Computed values

| compound | symmetry | case | observed | method | remark | result |
|---|---|---|---|---|---|---|
| beta-cristobalite SiO<sub>2</sub> | I-42d | Bi on the Si site (Bi<sub>Si</sub>), doped with 25% bismuth | undoped SiO2 (phase not stated): band gap 8.6 eV (bulk) | HSE06 hybrid DFT | - | calculated widest gap near the Fermi level 3.974 eV; calculated gap between filled and empty levels 1.843 eV; net spin moment of the cell 1 μB; largest spin moment on one atom 0.305 μB |
| monoclinic Cd<sub>5</sub>STe<sub>4</sub> | Cm | neutral Te antisite on the Cd site (Te<sub>Cd</sub>) (site 3 of 5), periodic cell with 30 atoms | - | HISS | - | calculated widest gap near the Fermi level 1.637 eV; calculated gap between filled and empty levels 1.637 eV |
| monoclinic Cd<sub>7</sub>ZnS<sub>2</sub>Se<sub>6</sub> | Pm | Te on the S site (Te<sub>S</sub>) (next to 3 Cd and 1 Zn), 1 out of 4 | - | HSEsol | - | calculated widest gap near the Fermi level 1.327 eV; calculated gap between filled and empty levels 1.327 eV |
| tetragonal cadmium zinc oxide CdZnO<sub>2</sub> | I-42d | neutral Zn vacancy (V<sub>Zn</sub>), periodic cell with 32 atoms | - | HSE06 hybrid DFT | doubtful | calculated widest gap near the Fermi level 0.545 eV |
| rhombohedral cesium ytterbium sulfide CsYbS<sub>2</sub> | R-3m | As on the S site (As<sub>S</sub>), 1 out of 14 | - | PBE0 | doubtful; 4f levels left out | calculated widest gap near the Fermi level 1.603 eV |
| rhombohedral sodium scandium silver chloride Na<sub>2</sub>ScAgCl<sub>6</sub> | R3 | - | - | HSE06 hybrid DFT | - | calculated widest gap near the Fermi level 4.635 eV; calculated gap between filled and empty levels 4.635 eV |
| orthorhombic AlBP<sub>2</sub> | Pmn2<sub>1</sub> | - | - | r2SCAN+D4 | - | calculated widest gap near the Fermi level 0.813 eV; calculated gap between filled and empty levels 0.813 eV |
| ScZn2BiO6 | R3 | In substituting for Zn (site 2 of 2), 1 in 8 | - | HSE06 hybrid DFT | doubtful: the moment doesn't fit the electron count, so bands are partly filled on this k-mesh | calculated widest gap near the Fermi level 2.540 eV; calculated gap between filled and empty levels 0.000 eV; net spin moment of the cell 0.750 μB; largest spin moment on one atom 0.056 μB |
| tetragonal barium zirconium oxide BaZrO<sub>3</sub> | I4/mcm | - | BaZrO3 (cubic perovskite, Pm-3m): band gap 5.3 eV | HSE06 hybrid DFT | doubtful | calculated widest gap near the Fermi level 4.699 eV; calculated gap between filled and empty levels 4.699 eV |
| trigonal rubidium silver platinum fluoride RbAgPtF<sub>6</sub> | P312 | neutral Li at an interstitial site (Li<sub>i</sub>), periodic cell with 27 atoms | - | HSE12s | - | calculated widest gap near the Fermi level 3.759 eV; calculated gap between filled and empty levels 0.000 eV |
| monoclinic yttrium scandium nitride Y<sub>3</sub>Sc<sub>5</sub>N<sub>8</sub> | Cm | - | - | HSE06 hybrid DFT | - | calculated widest gap near the Fermi level 0.944 eV; calculated gap between filled and empty levels 0.944 eV |
| SrAgCrSe3 | P21/m | Br substituting for Se (next to 3 Ag and 1 Cr), 8.33% Br | - | HSE12s | doubtful | calculated widest gap near the Fermi level 1.119 eV |
| rhombohedral strontium tin iodide Sr<sub>2</sub>SnI<sub>6</sub> | R-3m | - | - | HSE06+D3(BJ) | - | calculated widest gap near the Fermi level 2.448 eV; calculated gap between filled and empty levels 2.448 eV |
| tetradymite-type Sb2SeTe2 | R-3m | - | band gap 0.34 eV (296 K, optical transmission) | HSE06+D3(BJ) | - | calculated widest gap near the Fermi level 0.465 eV; calculated gap between filled and empty levels 0.465 eV |
| zinc-blende BeS | F-43m | Ir substituting for Be, 1 in 27 | undoped BeS (F-43m): band gap 5.5 eV | HSE06 hybrid DFT | - | calculated widest gap near the Fermi level 1.456 eV; calculated gap between filled and empty levels 1.456 eV; net spin moment of the cell 3 μB |
| rhombohedral barium nickel oxide Ba<sub>3</sub>NiO<sub>4</sub> | R-3c | Ta on the Ni site (Ta<sub>Ni</sub>), 1 out of 4 | - | HSE03 | - | calculated widest gap near the Fermi level 0.914 eV; calculated gap between filled and empty levels 0.717 eV; net spin moment of the cell 5 μB; largest spin moment on one atom 1.530 μB |
| stannite-type Cu<sub>2</sub>ZnSiTe<sub>4</sub> | - | - | band gap 1.47 eV (tetragonal) | HSE06 hybrid DFT | - | calculated widest gap near the Fermi level 1.039 eV; calculated gap between filled and empty levels 1.039 eV |
| AlAsSiS | - | In substituting for Al in a sheet, 1 in 12 | - | PBEsol+D3(BJ) | - | calculated widest gap near the Fermi level 1.838 eV; calculated gap between filled and empty levels 1.838 eV |
| monoclinic Pb<sub>4</sub>SeTe<sub>3</sub> | Pm | neutral Se antisite on the Te site (Se<sub>Te</sub>) (site 2 of 3), periodic cell with 32 atoms | - | evGW0@r2SCAN | - | calculated widest gap near the Fermi level 0.647 eV; calculated gap between filled and empty levels 0.647 eV |
| SrCaHgP2 | Cmc21 | Ba substituting for Sr, 1 in 6 | - | HSE06 hybrid DFT | - | calculated widest gap near the Fermi level 1.151 eV; calculated gap between filled and empty levels 1.151 eV |
| orthorhombic lanthanum yttrium oxide LaYO<sub>3</sub> | Imma | Ca on the La site (Ca<sub>La</sub>), 1 out of 6 | - | HSE06 hybrid DFT | - | calculated widest gap near the Fermi level 3.610 eV; calculated gap between filled and empty levels 1.230 eV; net spin moment of the cell 1 μB; largest spin moment on one atom 0.679 μB |
| InGaPAs | P-4m2 | - | - | DD-RSH-CAM | - | calculated widest gap near the Fermi level 1.210 eV; calculated gap between filled and empty levels 1.210 eV |
| monoclinic Ga<sub>3</sub>PAs<sub>2</sub> | Pm | neutral P interstitial (P<sub>i</sub>), periodic cell with 24 atoms | - | HSE06 hybrid DFT | - | calculated widest gap near the Fermi level 0.298 eV; calculated gap between filled and empty levels 0.000 eV |
| trigonal magnesium cadmium zinc oxide MgCdZn<sub>4</sub>O<sub>6</sub> | P3 | - | - | HSE06 hybrid DFT | - | calculated widest gap near the Fermi level 2.587 eV; calculated gap between filled and empty levels 2.587 eV |
| monoclinic MgZnSiO<sub>4</sub> | C2/m | - | - | r2SCANh | - | calculated widest gap near the Fermi level 4.979 eV; calculated gap between filled and empty levels 4.979 eV |
| wurtzite AlN | P6<sub>3</sub>mc | Mn on the Al site (Mn<sub>Al</sub>), 1 out of 36 | undoped AlN (wurtzite, P63mc): band gap 6.2 eV (298 K) | DFT (PBEsol) | - | calculated widest gap near the Fermi level 1.301 eV; calculated gap between filled and empty levels 0.108 eV |
| triclinic In<sub>4</sub>Al<sub>2</sub>P<sub>5</sub>Sb | P1 | - | - | HSE06 hybrid DFT | - | calculated widest gap near the Fermi level 1.333 eV; calculated gap between filled and empty levels 1.333 eV |
| cubic Ag<sub>4</sub>TeO<sub>4</sub>S | P2<sub>1</sub>3 | P on the S site (P<sub>S</sub>), 1 out of 4 | - | HLE16 | - | calculated widest gap near the Fermi level 1.556 eV; calculated gap between filled and empty levels 0.000 eV |
| TiHf2NbO8 | Cmmm | - | - | r2SCANh | - | calculated widest gap near the Fermi level 2.311 eV; calculated gap between filled and empty levels 1.349 eV; largest spin moment on one atom 0.740 μB |
| Cd7ZnS5Se3 | P3m1 | neutral S-on-Se antisite (site 3 of 3), 48-atom cell | - | HSE06 hybrid DFT | - | calculated widest gap near the Fermi level 1.645 eV; calculated gap between filled and empty levels 1.645 eV |
| anatase (TiO<sub>2</sub>) | - | As on the O site (As<sub>O</sub>), 1 out of 20 | undoped TiO2 (anatase, I41/amd): band gap 3.2 eV (bulk value) | HSE06 hybrid DFT | - | calculated widest gap near the Fermi level 1.621 eV; calculated gap between filled and empty levels 1.621 eV; net spin moment of the cell 1 μB; largest spin moment on one atom 0.419 μB |
| triclinic TeS | P1 | Br on the S site (Br<sub>S</sub>) (site 1 of 3), doped with 3.7% bromine | - | HSE06+D3(BJ) | - | calculated widest gap near the Fermi level 0.867 eV; calculated gap between filled and empty levels 0.000 eV |